Calculated properties

Q: What does HISS give for ZrTi2CuCd2 in I4/mmm (on the lattice of ZrTi2CuIn2)?
A: The magnetic moment is 0.58 μB/atom.

Task: estimate the r2SCAN result for Ge₂SnTa in P3m1, no. 156.
Answer: volume 23.7 Å³/atom

Task: estimate the BEEF-vdW result for As₂CdK₂Mg in P-4m2, no. 115.
Answer: elastic constant C33 40.64 GPa, elastic constant C44 13.17 GPa, Poisson's ratio (Hill average) 0.237, longitudinal speed of sound in a polycrystal 3.721 km/s, transverse speed of sound in a polycrystal 2.184 km/s and elastic Debye temperature 236.0 K

Q: What does r²SCANh give for InAl2NAs2 in P3m1 (-1.5% biaxial strain in the (0001) plane) (remark: doubtful: the k-mesh, or the interpolation on it, may be too coarse)?
A: The calculated band gap is 0.19 eV.

Task: estimate the HSE06 result for CaPt4Ag in F-43m.
Answer: calculated band gap 0.00 eV

Task: estimate the r²SCAN+D3(BJ) result for Al₂InTe₃ in C2/m, no. 12.
Answer: volume 33.0 Å³/atom

Task: estimate the HISS result for Cu₂RuV in P4/mmm, no. 123.
Answer: lowest optical phonon at the zone centre (negative if imaginary) 165.0 cm⁻¹

Task: estimate the HSE06+D3 result for Cl₂PtS₂ in C2/m, no. 12 (+2.4% uniaxial strain along [010]).
Answer: volume 21.4 Å³/atom

Q: What does PBEsol give for Ag₂BaMgO₈V₂ in P-3, no. 147 (+2.25% uniaxial strain along [1-100])?
A: The energy relative to the unstrained cell is 1.967 meV/atom and the uniaxial stress, positive in tension is 2.111 GPa.

Q: What does SevenNet-l3i5 (machine-learned potential) give for InGaAl4N3P3 in Cm (-3% uniaxial strain along [100])?
A: The energy relative to the unstrained cell is 4.491 meV/atom and the uniaxial stress, positive in tension is -2.985 GPa.

Q: What does PET-MAD-S 1.6 (machine-learned potential) give for As₂LaRu in R-3m, no. 166?
A: The bulk modulus is 88 GPa.

Q: What does EV93 give for M'-type yttrium tantalate?
A: The mean electronic relative permittivity is 4.451 and the long-wavelength refractive index (mean over directions) is 2.110.

Q: What does SCAN+rVV10 give for ordered Hg₀.₂Mg₀.₈S in I-4m2, no. 119?
A: The calculated smallest direct gap is 2.307 eV.

Q: What does rVV10 give for TaMo3Se7Te in P3m1?
A: The formation energy is -0.56 eV/atom.

Task: estimate the optB88-vdW result for GeSe in I4/mmm (at 2 GPa) (remark: without LO-TO splitting).
Answer: highest zone-center phonon 190 cm-1
Experiment gives GeSe (gamma, hexagonal layered, P63mc) at ambient pressure a highest zone-centre phonon of 269 cm⁻¹ (Raman spectroscopy).

Q: What does HSE06 give for AlBaInPd in R3m, no. 160 (on the lattice of BaPdZnIn)?
A: The lowest optical phonon at the zone centre (negative if imaginary) is 68.51 cm⁻¹.

Task: estimate the PBEsol result for GeNbSiW in Pmm2, no. 25.
Answer: formation energy -0.17 eV/atom

Task: estimate the MACE-MPA-0 (machine-learned potential) result for BaLiP in P6₃/mmc, no. 194.
Answer: highest zone-centre vibration of the computed cell 304.8 cm⁻¹

Q: What does r²SCAN+rVV10 give for BaBiClO₂ in Cmcm, no. 63?
A: The calculated band gap is 3.64 eV.
As measured, it has a band gap of 3.71 eV (powder, UV-vis diffuse reflectance).

Q: What does vdW-DF-C09 give for Al4La in I4/mmm?
A: The formation energy is -0.19 eV/atom.
When Al4La (β') is measured, the formation enthalpy is -176 kJ/mol, or -0.365 eV/atom.

Q: What does r2SCAN give for O₆SSb₂ in C2/c, no. 15 (remark: without LO-TO splitting)?
A: The highest zone-center phonon is 1190 cm-1.

Task: estimate the HISS result for Zr2AgAuZn2 in P-6m2 (at 7.5 GPa) (remark: without LO-TO splitting).
Answer: highest zone-center phonon 260 cm-1

Q: What does PBEsol give for MgO₃Zn₂ in P3m1, no. 156 (at 15 GPa)?
A: The volume is 10.8 Å³/atom.

Q: What does PBEsol give for FeInRh₂ in P4/mmm, no. 123?
A: The density of states within about 0.2 eV of the Fermi level is 0.840 states/eV per atom, the mean Fermi velocity is 2.269 10⁵ m/s, the spin polarisation near the Fermi level is -70.34 % and the largest spin moment on one atom is 3.233 μB.